Calculated properties

Q: What does MACE-MPA-0 (machine-learned potential) give for Mg2ZnO3 (magnesium zinc oxide) [I4/mmm, No. 139] (under biaxial strain of -0.5% in the (100) plane)?
A: The cell volume per atom is 9.8 Å³ per atom.

Task: estimate the HSE06+D3 result for Ga4Te2SeS [Pm, No. 6] (-1% [010] uniaxial strain).
Answer: cell volume per atom 27.2 Å³ per atom

Q: What does PET-OMat-S (machine-learned potential) give for YNi2Ga intermetallic [P63/mmc, No. 194] (under biaxial strain of -3% in the (0001) plane)?
A: The cell volume per atom is 15.9 Å³ per atom.

Task: estimate the LDA result for half-Heusler NiMnSb [F-43m, No. 216] (under biaxial strain of +2.25% in the (001) plane).
Answer: cell volume per atom 16.2 Å³ per atom
In experiments on unstrained NiMnSb (F-43m), the volume is 17.16 Å³/atom (diffraction).

Task: estimate the PET-OMat-S (machine-learned potential) result for Be2Mg3Se2Te3 [R3m] (-2% biaxial strain in the (0001) plane).
Answer: cell volume per atom 26.1 Å³ per atom

Task: estimate the HSE06 result for Ag3Pd2Sn intermetallic [C2, No. 5] (under 5 GPa pressure).
Answer: cell volume per atom 16.5 Å³ per atom

Task: estimate the rigid-ion Morse (force field) result for scandium digermanate [C2/c, No. 15] (remark: doubtful).
Answer: cell volume per atom 12.6 Å³ per atom

Task: estimate the PET-MAD-S 1.6+D3(BJ) (machine-learned potential) result for Ga3Al3Sb2PAs3 [Cm, No. 8] (+3% [100] uniaxial strain).
Answer: cell volume per atom 24.3 Å³ per atom

Task: estimate the PBEsol result for La5Bi4As [Immm].
Answer: cell volume per atom 33.8 Å³ per atom

Q: What does r2SCAN+D3(BJ) give for Ga8Te3Se5 [P3m1, No. 156] (under biaxial strain of +1.5% in the (0001) plane)?
A: The cell volume per atom is 27.3 Å³ per atom.

Q: What does r²SCAN give for PtAu2AgIn2 intermetallic [R3m, No. 160]?
A: The cell volume per atom is 21.2 Å³ per atom.

Task: estimate the PBEsol result for FePt2Cd intermetallic [P4/mmm, No. 123].
Answer: cell volume per atom 15.1 Å³ per atom

Task: estimate the LDA result for Sn3Si (tin silicide) [Imm2, No. 44].
Answer: cell volume per atom 30.2 Å³ per atom

Q: What does HSE06 give for SrRhH6 (strontium rhodium hydride) [R-3m, No. 166]?
A: The cell volume per atom is 10.1 Å³ per atom.

Task: estimate the rev-vdW-DF2 result for TaW2SnS8 (tantalum tungsten tin sulfide) [P3m1, No. 156] (+3% [11-20] uniaxial strain).
Answer: cell volume per atom 19.6 Å³ per atom

Q: What does GFN1-xTB (tight binding) give for SnSi3CGe3 [P3m1, No. 156]?
A: The cell volume per atom is 20.8 Å³ per atom.

Q: What does r²SCAN give for Ru4RhNi intermetallic [P3m1, No. 156]?
A: The cell volume per atom is 13.1 Å³ per atom.

Q: What does PBEsol give for Y2Zn2Pb intermetallic [P4/mbm, No. 127]?
A: The cell volume per atom is 22.5 Å³ per atom.

Task: estimate the r²SCAN result for weberite-type La3TaO7 [Cmcm, No. 63].
Answer: cell volume per atom 15.0 Å³ per atom

Task: estimate the r2SCAN+rVV10 result for Pt2NiPdTe8 (platinum nickel palladium telluride) [P-1, No. 2].
Answer: cell volume per atom 24.3 Å³ per atom

Q: What does PBEsol give for HfSn2PtS8 (hafnium tin platinum sulfide) [C2/m, No. 12]?
A: The cell volume per atom is 22.1 Å³ per atom.

Task: estimate the LDA result for 1T-hafnium(IV) selenide.
Answer: cell volume per atom 23.2 Å³ per atom

Task: estimate the r²SCAN result for V2MnSn5Si [C2] (+1.2% biaxial strain in the (001) plane).
Answer: cell volume per atom 19.8 Å³ per atom

Q: What does HSE06 give for 36H-carborundum [P3m1, No. 156] (+1.5% [0001] uniaxial strain)?
A: The cell volume per atom is 10.4 Å³ per atom.
As measured, unstrained SiC (P3m1) has a volume of 10.33 Å³/atom (diffraction).